Calculated properties

HSE06 hybrid DFT predicts that Bi substituting for Pt in Li2PtH6 [Fm-3m] (1 in 8) has a calculated widest DOS gap near the Fermi level E$_{F}$ of 1.580 eV and a calculated HOMO-LUMO energy gap ΔE$_{HL}$ of 0.000 eV.
r2SCAN meta-GGA gives Sn at the Se position (Sn$_{\mathrm{Se}}$) in wurtzite MgSe [P6$_{3}$mc, no. 186] (1/24 substitution) a calculated widest DOS gap near the Fermi level E$_{F}$ of 1.073 eV. Measurements on undoped MgSe (zinc blende, F-43m) find a band gap of 4.05 eV (300 K).
HSE06 hybrid DFT predicts that Ge at the In position (Ge$_{\mathrm{In}}$) in tetragonal AlInLi$_{2}$Se$_{4}$ [I$\bar{4}$2m, no. 121] (1/4 substitution) has a calculated widest DOS gap near the Fermi level E$_{F}$ of 0.898 eV and a calculated HOMO-LUMO energy gap ΔE$_{HL}$ of 0.000 eV.
HSE06+D3 gives a neutral H vacancy defect (Vac$_{\mathrm{H}}$) (site 2 of 2) in trigonal Br$_{3}$ClH$_{2}$Sc$_{2}$ [P3m1, no. 156] (32 atoms per supercell) a calculated widest DOS gap near the Fermi level E$_{F}$ of 2.183 eV, a calculated HOMO-LUMO energy gap ΔE$_{HL}$ of 1.094 eV, a net spin magnetic moment per cell of 1 μB and a maximum atom-resolved spin moment of 0.207 μB.
HSE06 hybrid DFT predicts that orthorhombic BrO$_{4}$Tl [Pnma, no. 62] has a calculated widest DOS gap near the Fermi level E$_{F}$ of 4.505 eV and a calculated HOMO-LUMO energy gap ΔE$_{HL}$ of 4.505 eV.
DFT (PBEsol) predicts that the neutral H interstitial (H$_{\mathrm{i}}$) in cubic F$_{3}$Lu [Pm$\bar{3}$m, no. 221] (32 atoms per supercell) has a calculated widest DOS gap near the Fermi level E$_{F}$ of 4.611 eV and a calculated HOMO-LUMO energy gap ΔE$_{HL}$ of 4.611 eV.
HSE06 hybrid DFT gives Pd substituting for Ta in Ta2O5 [Cmmm] (1 in 8) a calculated widest DOS gap near the Fermi level E$_{F}$ of 1.354 eV, a calculated HOMO-LUMO energy gap ΔE$_{HL}$ of 0.741 eV, a net spin magnetic moment per cell of 1 μB and a maximum atom-resolved spin moment of 0.356 μB. Experimentally, undoped Ta2O5 (Amm2) has a band gap of 4.0 eV (powder, diffuse reflectance).
HISS gives Se at the S position (Se$_{\mathrm{S}}$) in tetragonal Cs$_{3}$KS$_{2}$ [P$\bar{4}$m2, no. 115] (1/8 substitution) a calculated widest DOS gap near the Fermi level E$_{F}$ of 3.091 eV and a calculated HOMO-LUMO energy gap ΔE$_{HL}$ of 3.091 eV.
HSE06 hybrid DFT gives Ga5Al2As5Sb2 [P1] a calculated widest DOS gap near the Fermi level E$_{F}$ of 1.339 eV and a calculated HOMO-LUMO energy gap ΔE$_{HL}$ of 1.339 eV.
r²SCANh predicts that Bi at the Ge position (Bi$_{\mathrm{Ge}}$) in triclinic GeH$_{2}$K$_{3}$NO$_{3}$ [P$\bar{1}$, no. 2] (1/4 substitution) has a calculated widest DOS gap near the Fermi level E$_{F}$ of 1.856 eV, a calculated HOMO-LUMO energy gap ΔE$_{HL}$ of 1.704 eV, a net spin magnetic moment per cell of 1 μB and a maximum atom-resolved spin moment of 0.255 μB.
evGW0@r²SCAN predicts that Bi substituting for Sb (next to 4 Al) in InAl3P2Sb2 [R3m] (1 in 8) has a calculated widest DOS gap near the Fermi level E$_{F}$ of 1.190 eV and a calculated HOMO-LUMO energy gap ΔE$_{HL}$ of 1.190 eV.
revTPSS gives MgSnSi2O7 [C2] a calculated widest DOS gap near the Fermi level E$_{F}$ of 3.802 eV and a calculated HOMO-LUMO energy gap ΔE$_{HL}$ of 3.802 eV.